First-principles data

Hg1 In2 S4 (space group Fd3̄m) by PBE+D3 -> a-axis lattice constant 10.920 Å; vs measured: a = 10.83 Å (spinel)
alpha-GeS by DFT-PBEsol -> a-axis lattice constant 10.292 Å, b lattice parameter 3.662 Å, unit-cell edge length c 4.154 Å; vs measured: a = 10.47, b = 3.64, c = 4.3 Å (295 K, on the paper's own axes)
spinel CdIn₂O₄ (space group Fd3̄m) by vdW-DF-cx -> a-axis lattice constant 9.208 Å; vs measured: a = 9.166 Å (spinel, powder)
Cd1 Ge2 Na2 S6 (space group Cc) by HSE06+D3 -> a-axis lattice constant 7.137 Å, b lattice parameter 12.497 Å, unit-cell edge length c 11.410 Å, β angle 98.18 °
Al1 Ca1 N3 Si1 (space group Cc) by SCAN -> a-axis lattice constant 9.830 Å, b lattice parameter 5.637 Å, unit-cell edge length c 5.031 Å, β angle 90.12 °
hcp Re (space group P63/mmc) by DFT-r2SCAN -> a-axis lattice constant 2.757 Å, unit-cell edge length c 4.461 Å; vs measured: a = 2.761, c = 4.458 Å (hcp, 298 K, average of several determinations)
In2 S5 Zn2 (space group R3m) by revPBE -> a-axis lattice constant 3.953 Å, unit-cell edge length c 47.262 Å; vs measured: a = 3.85, c = 46.27 Å (IIIa, 300 K)
perite PbBiO₂Cl by r2SCAN+D4 -> a-axis lattice constant 5.631 Å, b lattice parameter 12.384 Å, unit-cell edge length c 5.577 Å; vs measured: a = 5.627, b = 12.425, c = 5.575 Å (diffraction, on the paper's own axes)
stibnite Sb₂S₃ by DFT-PBEsol -> a-axis lattice constant 11.289 Å, b lattice parameter 3.830 Å, unit-cell edge length c 10.924 Å; vs measured: a = 11.311, b = 3.839, c = 11.223 Å (diffraction, on the paper's own axes)
spinel CuRh₂S₄ (space group Fd3̄m) by LAK -> a-axis lattice constant 9.980 Å; vs measured: a = 9.72 Å (spinel)
Ga4 Ge1 Pb4 S12 (space group P4̄2₁c) by PBE0 -> a-axis lattice constant 12.835 Å, unit-cell edge length c 6.254 Å; vs measured: a = 12.673, c = 6.128 Å (tetragonal)
gamma-TiAl by MS2 -> a-axis lattice constant 2.807 Å, unit-cell edge length c 4.079 Å; vs measured: TiAl (tetragonal P4/mmm): a = 2.831, c = 4.067 Å (phase in multiphase Ta-doped Ti-Al alloy, XRD Rietveld refinement)
Cu2 Sb1 (space group P4/nmm) by LAK -> a-axis lattice constant 4.081 Å, unit-cell edge length c 6.207 Å; vs measured: a = 4, c = 6.103 Å (C38 type, tetragonal, X-ray diffraction)
CaB3O3(OH)5·4H2O (space group P21/c) by optB86b-vdW (remark: it relaxed far from the starting structure) -> a-axis lattice constant 8.339 Å, b lattice parameter 11.357 Å, unit-cell edge length c 10.907 Å, β angle 113.22 °
B3 Cd4 Lu1 O10 (space group Cm) by vdW-DF3-opt2 -> a-axis lattice constant 7.932 Å, b lattice parameter 15.755 Å, unit-cell edge length c 3.447 Å, β angle 99.48 °
perovskite GdScO₃ by r2SCAN+rVV10 -> a-axis lattice constant 5.739 Å, b lattice parameter 7.913 Å, unit-cell edge length c 5.464 Å; vs measured: a = 5.745, b = 7.931, c = 5.481 Å (orthorhombic perovskite, Pnma setting, powder X-ray diffraction, on the paper's own axes)
LaCuOSe (space group P4/nmm) by DFT-r2SCAN -> a-axis lattice constant 4.057 Å, unit-cell edge length c 8.815 Å; vs measured: a = 4.066, c = 8.812 Å
I3 Pb1 Tl1 (space group Cmcm) by PBE0 -> a-axis lattice constant 4.675 Å, b lattice parameter 15.434 Å, unit-cell edge length c 11.884 Å; vs measured: a = 4.622, b = 14.871, c = 11.814 Å (295 K, powder X-ray diffraction, on the paper's own axes)
livingstonite HgSb₄S₈ by HSE06+D3 -> a-axis lattice constant 20.939 Å, b lattice parameter 3.889 Å, unit-cell edge length c 29.900 Å, β angle 104.28 °
Li2Mo2O5(SeO3)2 (space group Pmn21) by rev-vdW-DF2 -> a-axis lattice constant 8.301 Å, b lattice parameter 16.703 Å, unit-cell edge length c 19.266 Å
In4 Se3 (space group Pnnm) by DFT (LDA) -> a-axis lattice constant 12.104 Å, b lattice parameter 14.751 Å, unit-cell edge length c 4.082 Å; vs measured: a = 15.29, b = 12.307, c = 4.081 Å (orthorhombic layered, powder XRD, on the paper's own axes)
titanite-type CaSi₂O₅ by B3LYP -> a-axis lattice constant 6.426 Å, b lattice parameter 8.436 Å, unit-cell edge length c 6.617 Å, β angle 113.82 °; vs measured: a = 6.342 Å (single crystal, single-crystal X-ray diffraction at room pressure, on the paper's own axes)
LuIr2 (space group Fd-3m) by optB88-vdW -> a-axis lattice constant 7.511 Å; vs measured: a = 7.453 Å (diffraction)
Hg2 Pt1 (space group P4/mmm) by DFT-PBEsol -> a-axis lattice constant 4.725 Å, unit-cell edge length c 2.927 Å; vs measured: a = 4.68, c = 2.91 Å
Y5Sn3 (space group P63/mcm) by LAK -> a-axis lattice constant 9.074 Å, unit-cell edge length c 6.661 Å; vs measured: a = 8.902, c = 6.536 Å (hexagonal, hP16)
Cl7 Nb3 Se5 (space group P2₁/m) by vdW-DF3-opt2 -> a-axis lattice constant 7.549 Å, b lattice parameter 12.627 Å, unit-cell edge length c 8.025 Å, β angle 106.91 °
orthorhombic Al₂W₃O₁₂ by RPBE -> a-axis lattice constant 12.991 Å, b lattice parameter 9.256 Å, unit-cell edge length c 9.331 Å
Cd1 Cs2 Ge3 Se8 (space group P2₁2₁2₁) by vdW-DF2 -> a-axis lattice constant 8.010 Å, b lattice parameter 13.209 Å, unit-cell edge length c 18.630 Å; vs measured: a = 7.705, b = 12.682, c = 17.821 Å (293 K, diffraction, on the paper's own axes)
β-K3AlF6 (space group I4/m) by DFT-PBEsol -> a-axis lattice constant 13.295 Å, unit-cell edge length c 8.584 Å
SbSeI (space group Pnma) by PBE+D3 -> a-axis lattice constant 8.637 Å, b lattice parameter 4.111 Å, unit-cell edge length c 10.406 Å; vs measured: a = 8.708, b = 4.131, c = 10.422 Å (on the paper's own axes)
Pb5S2I6 (space group C2/m) by vdW-DF3-opt2 -> a-axis lattice constant 14.369 Å, b lattice parameter 4.444 Å, unit-cell edge length c 14.630 Å, β angle 97.96 °; vs measured: a = 14.338, b = 4.437, c = 14.552 Å (single crystal, single-crystal X-ray diffraction, on the paper's own axes)
marcasite FeTe₂ (space group Pnnm) by r2SCAN+D3 -> a-axis lattice constant 5.214 Å, b lattice parameter 6.209 Å, unit-cell edge length c 3.856 Å; vs measured: a = 5.26 Å (ε, oP6, on the paper's own axes)